First-principles data

compound & space group & theory & remark & result & experimental value \\
\hline
B-phase VO₂ & - & r²SCAN & without scattering by electrons or spins & a-axis lattice thermal conductivity at room temperature (r2SCAN, phonon BTE) 7.65 W/(m·K); κL along b at room temperature (r2SCAN, phonon BTE) 9.90 W/(m·K); κL,c(300 K) from DFT (r2SCAN) + phonon BTE 7.34 W/(m·K); r2SCAN-BTE orientationally averaged lattice thermal conductivity at room temperature in the isotopically pure limit 8.32 W/(m·K); largest eigenvalue of κ_lat (r2SCAN, phonon BTE, T = 300 K) 9.90 W/(m·K) & VO2 (P21/c): thermal conductivity 3.5 W/(m K) (polycrystal, 99% dense, 295 K, laser flash) \\
Cu₂InAlSe₂S₂ & C2 & r²SCAN & - & a-axis lattice thermal conductivity at room temperature (r2SCAN, phonon BTE) 5.18 W/(m·K); κL along b at room temperature (r2SCAN, phonon BTE) 4.62 W/(m·K); κL,c(300 K) from DFT (r2SCAN) + phonon BTE 5.01 W/(m·K); phonon MFP at 50% of cumulative κL at room temperature from the Boltzmann transport equation with r2SCAN 168.5 nm; r2SCAN-BTE orientationally averaged lattice thermal conductivity at room temperature in the isotopically pure limit 5.07 W/(m·K); four-phonon contribution to the total scattering rate of heat-carrying phonons at room temperature (BTE, r2SCAN) 14.3 % & - \\
melilite-type Ba₂ZnGe₂O₇ & - & r²SCAN & - & a-axis lattice thermal conductivity at room temperature (r2SCAN, phonon BTE) 2.46 W/(m·K); κL along b at room temperature (r2SCAN, phonon BTE) 2.46 W/(m·K); κL,c(300 K) from DFT (r2SCAN) + phonon BTE 1.98 W/(m·K); phonon MFP at 50% of cumulative κL at room temperature from the Boltzmann transport equation with r2SCAN 42.7 nm; r2SCAN-BTE orientationally averaged lattice thermal conductivity at room temperature in the isotopically pure limit 2.32 W/(m·K); four-phonon contribution to the total scattering rate of heat-carrying phonons at room temperature (BTE, r2SCAN) 11.0 % & - \\
Tb₃GaO₆ & Cmc2₁ & r²SCAN & - & a-axis lattice thermal conductivity at room temperature (r2SCAN, phonon BTE) 5.43 W/(m·K); κL along b at room temperature (r2SCAN, phonon BTE) 4.67 W/(m·K); κL,c(300 K) from DFT (r2SCAN) + phonon BTE 7.21 W/(m·K); phonon MFP at 50% of cumulative κL at room temperature from the Boltzmann transport equation with r2SCAN 70.4 nm; r2SCAN-BTE orientationally averaged lattice thermal conductivity at room temperature in the isotopically pure limit 5.77 W/(m·K); four-phonon contribution to the total scattering rate of heat-carrying phonons at room temperature (BTE, r2SCAN) 5.0 % & - \\
schafarzikite-type ZnSb₂O₄ & - & r²SCAN & - & a-axis lattice thermal conductivity at room temperature (r2SCAN, phonon BTE) 1.63 W/(m·K); κL along b at room temperature (r2SCAN, phonon BTE) 1.63 W/(m·K); κL,c(300 K) from DFT (r2SCAN) + phonon BTE 2.92 W/(m·K); phonon MFP at 50% of cumulative κL at room temperature from the Boltzmann transport equation with r2SCAN 8.6 nm; r2SCAN-BTE orientationally averaged lattice thermal conductivity at room temperature in the isotopically pure limit 2.08 W/(m·K); four-phonon contribution to the total scattering rate of heat-carrying phonons at room temperature (BTE, r2SCAN) 23.0 % & - \\
chalcopyrite MgSnAs₂ & - & r²SCAN & - & a-axis lattice thermal conductivity at room temperature (r2SCAN, phonon BTE) 13.70 W/(m·K); κL along b at room temperature (r2SCAN, phonon BTE) 13.70 W/(m·K); κL,c(300 K) from DFT (r2SCAN) + phonon BTE 14.47 W/(m·K); phonon MFP at 50% of cumulative κL at room temperature from the Boltzmann transport equation with r2SCAN 295.0 nm; r2SCAN-BTE orientationally averaged lattice thermal conductivity at room temperature in the isotopically pure limit 14.24 W/(m·K); four-phonon contribution to the total scattering rate of heat-carrying phonons at room temperature (BTE, r2SCAN) 10.1 % & - \\
CaGe₂O₅ & P-1 & r²SCAN & - & a-axis lattice thermal conductivity at room temperature (r2SCAN, phonon BTE) 7.06 W/(m·K); κL along b at room temperature (r2SCAN, phonon BTE) 7.27 W/(m·K); κL,c(300 K) from DFT (r2SCAN) + phonon BTE 7.49 W/(m·K); phonon MFP at 50% of cumulative κL at room temperature from the Boltzmann transport equation with r2SCAN 29.7 nm; r2SCAN-BTE orientationally averaged lattice thermal conductivity at room temperature in the isotopically pure limit 7.64 W/(m·K); four-phonon contribution to the total scattering rate of heat-carrying phonons at room temperature (BTE, r2SCAN) 5.7 % & - \\
langasite-type Sr₃Ga₃NbSi₂O₁₄ & - & r²SCAN & - & a-axis lattice thermal conductivity at room temperature (r2SCAN, phonon BTE) 1.59 W/(m·K); κL along b at room temperature (r2SCAN, phonon BTE) 1.59 W/(m·K); κL,c(300 K) from DFT (r2SCAN) + phonon BTE 2.51 W/(m·K); phonon MFP at 50% of cumulative κL at room temperature from the Boltzmann transport equation with r2SCAN 13.6 nm; r2SCAN-BTE orientationally averaged lattice thermal conductivity at room temperature in the isotopically pure limit 1.91 W/(m·K); four-phonon contribution to the total scattering rate of heat-carrying phonons at room temperature (BTE, r2SCAN) 13.8 % & - \\